According to PBEsol, MoAs2 (Pa-3) has an average DOS within approximately ±0.4 eV of the Fermi level of 0.875 states/eV per atom, a spin polarization near E_F of 23.41 %, a maximum spin magnetic moment on a single atom of 1.737 Bohr magnetons and an E − E(C2/m) of 700.3 meV atom⁻¹.

According to PBEsol, Cu5Al (F-43m, no. 216) (fixed Cu5Sn cell) has an average DOS within approximately ±0.2 eV of the Fermi level of 0.436 states/eV per atom, a Drude plasma energy ħω_p averaged over directions of 7.307 eV and a directionally averaged resistivity–mean free path product of 8.165 10⁻¹⁶ Ω m².

At the PET-OMAD-S (machine-learned potential) level, Hg5Se3Te2 (R3m, no. 160) (remark: without LO-TO splitting) shows a maximum zone-center phonon frequency (no LO-TO splitting) of 171 cm-1.

At the DD-r2SCANH level, ZnO2 (Pa-3) (-0.5% biaxial strain in the (110) plane) (remark: doubtful: the k-points may have missed a band edge, or a crossing of bands) shows a computed band gap E_g of 5.79 eV. As measured, ZnO2 (Pa-3) has a band gap of 4.6 eV (nanostructure, optical absorption).

According to r²SCAN, Sr2YScNi4Zn2 (C222, no. 21) has an average DOS within approximately ±0.2 eV of the Fermi level of 0.636 states/eV per atom.

At the r2SCAN+rVV10 level, cubic Mg2Si (uniaxial [001] strain of -1.2%) shows a strain-induced change in total energy of 1.170 meV atom⁻¹ and a uniaxial normal stress (compression negative) of -1.489 GPa.

At the DD-RSH-CAM level, fluorite ThO2 shows a computed band gap E_g of 7.21 eV. Experiment gives it a band gap of 6.0 eV (fluorite).

According to r²SCAN, YInGaAlP4 (Pm, no. 6) (remark: without LO-TO splitting) has a maximum zone-center phonon frequency (no LO-TO splitting) of 428 cm-1.

According to BEEF-vdW, RbAgTiF6 (P312, no. 149) has a formation energy of -2.94 eV per atom.

At the CHGNet 0.3.0 (machine-learned potential) level, In7PAs6 (R3m) (at 4 GPa) (remark: doubtful: it relaxed to a cell whose proportions differ from the given one's by over 8%) shows a cell volume per atom of 26.7 Å³/atom.

According to r²SCAN, MgV2O6 (C2/m, no. 12) ((010)-plane biaxial strain: -0.8%) has a cell volume per atom of 12.8 Å³/atom. In experiments on unstrained MgV2O6 (C2/m), the volume is 11.28 Å³/atom (diffraction).

At the HSE06 level, Na2SnGeCl6 (R3) shows a computed band gap E_g of 4.64 eV.

According to r2SCAN+rVV10, Ca3In2Ge (Cmmm, no. 65) (remark: doubtful) has an average DOS within approximately ±0.2 eV of the Fermi level of 0.240 states/eV per atom.

At the HSE06 level, Ca2SnO4 (Pbam, no. 55) shows a computed smallest valence-to-conduction band gap at the same k-point of 4.609 eV. In experiments on it, the band gap is 5.05 eV.

At the LAK level, Ga2AlN3 (I-4m2, no. 119) (+1.6% strain along [110], no Poisson relaxation) shows a strain-induced change in total energy of 1.999 meV atom⁻¹ and a uniaxial normal stress (compression negative) of 4.556 GPa.

According to PET-OMat-S (machine-learned potential), Cu2InGaO4 (Pmma) (remark: without LO-TO splitting) has a maximum zone-center phonon frequency (no LO-TO splitting) of 692 cm-1.

At the r²SCAN level, SrCdSi (P6_3/mmc, no. 194) (fixed SrAgSi cell) shows a (ρλ)_c of 93.69 10⁻¹⁶ Ω m².

At the r²SCAN level, V3ZrS5Te3 (P3m1, no. 156) shows a net spin moment of 0.29 Bohr magnetons per atom.

At the HSE06 level, In5Al2As4P3 (R3m, no. 160) shows a lowest optical-branch frequency at the BZ center (negative for an imaginary mode) of 30.40 cm-1.

At the r²SCAN level, La7Tl (Fm-3m, no. 225) shows a formation energy of -0.12 eV per atom.

At the PBEsol level, Ba2CaPbSe4 (P2/m, no. 10) shows a Debye temperature Θ_D from the average sound velocity of 222.4 K.

According to HISS, Sc2Se (I4/mmm) has a cell volume per atom of 19.2 Å³/atom.

According to HSE06, Cd3PFI2 (Pm, no. 6) has a computed smallest valence-to-conduction band gap at the same k-point of 1.574 eV and a direction-averaged hole mass m_h (harmonic mean) of 0.387 m_e.

At the PBEsol level, FrAu3SeS (Cm, no. 8) shows a static dielectric constant ε_0 of 8.9.

According to r²SCAN, Sc4PSb3 (Cmmm, no. 65) has a bulk elastic modulus of 77 GPa.

According to HSE06, Zr4PdAg (Cmmm) has a bulk elastic modulus of 118 GPa.

At the r²SCAN level, Fr2CsHF2 (C2/m, no. 12) shows a cell volume per atom of 30.1 Å³/atom.

At the r2SCAN+D3(BJ) level, InGa3Te2Se2 (R3m) (+0.5% biaxial strain in the (0001) plane) (remark: without LO-TO splitting) shows a maximum zone-center phonon frequency (no LO-TO splitting) of 288 cm-1.

According to LDA, ScIrPtSn (I-4m2, no. 119) has a cell volume per atom of 16.3 Å³/atom.

According to r²SCAN, Ti3Pb (Cmcm, no. 63) has an average DOS within approximately ±0.2 eV of the Fermi level of 0.965 states/eV per atom.

At the HSE06 level, ScTlSnBr6 (P312, no. 149) (+1.5% strain along [1-100], no Poisson relaxation) shows a computed band gap E_g of 3.56 eV.

According to BEEF-vdW, LaScCu2 (P4/mmm) has a formation energy of -0.21 eV per atom.